Formula  Space group  System  measured  Theory  Theoretical band gap Eg [eV]
Hg4SrZn3O8  R-3m  -  -  PBE0  3.2
GaAl2N2P  P3m1  -  -  HSE06  0.0
Ba2Ir3O8  C2/m  -  -  r2SCAN+D3(BJ)-ATM  0.0
ordered Ca2AgIn0.5Ga0.5  R-3m  (11-20) facet, thickness t = 5.2 Å  -  HSE06  0.0
TiNb4Mo5  P4/mmm  (101) surface, 12.5 Å film  -  HISS  0.0
LaYAsSb  R3m  (11-20) surface, 6.5 Å film  -  HSE12s  0.2
Cs4SeSO6  P3m1  -  -  HSE06  5.2
CeRuSi3  I4mm  (100) facet, thickness t = 10.4 Å  bulk CeRuSi3 (I4mm): band gap = 0 eV (a metal, no gap)  r²SCAN  0.0
ZnTe (zinc telluride)  P6_422  -  ZnTe (sphalerite, F-43m): band gap = 2.25 eV (at Γ)  PBEsol  0.5
Rb2UO4 (rubidium uranate)  I4/mmm  (100) facet, thickness t = 4.3 Å  -  TASK  2.4
Au2Cu  I4/mmm  -  -  r2SCAN+SOC  0.0
Ca2In2Bi3  C2/m  (100) surface, 8.1 Å film  -  r2SCAN+D3(BJ)+SOC  0.0
CuAlSeTe  Cc  (010) facet, thickness t = 16.3 Å  -  PBEsol  0.8
Mg3PdCu  Cmcm  (100) surface, 8.9 Å film  -  HSE06  0.0
AgInP2Se6  P-31c  isolated sheet, 4L  -  HSE06+D3  1.6
Ta2Si (ditantalum silicide)  I4/mcm  (100) facet, thickness t = 12.3 Å  bulk Ta2Si (I4/mcm): band gap = 0 eV (metallic, no gap)  HSE06  0.0
In2Au2Sn  P21/m  (010) surface, 4.7 Å film  -  HISS+SOC  0.0
FrRbO4  C2/m  (010) surface, 4.3 Å film  -  PBEsol  0.0
La3Pt2NiZnSn2  Amm2  (010) facet, thickness t = 6.5 Å  -  HSEsol  0.0
Li3NdBi2  P-3m1  (10-10) facet, thickness t = 4.0 Å  -  PBEsol+SOC  0.0
Au2Cu2Sn3Bi  P3m1  -  -  HSE06  0.0
ilmenite-type zinc metastannate  -  (10-11) facet, thickness t = 8.7 Å  bulk ZnSnO3 (R-3): optical gap = 3.7 eV (at an unstated temperature, by optical absorption)  r2SCAN+D3(BJ)-ATM  1.8
CsO (cesium peroxide)  Cmce  (110) facet, thickness t = 10.6 Å  -  HSE12s  2.1
GeTe2 (germanium ditelluride)  I-42d  (110) facet, thickness t = 10.3 Å  GeTe2 (phase not stated): optical gap = 0.81 eV (film, annealed at 160 °C, partly crystallised, Tauc plot)  PBEsol  0.3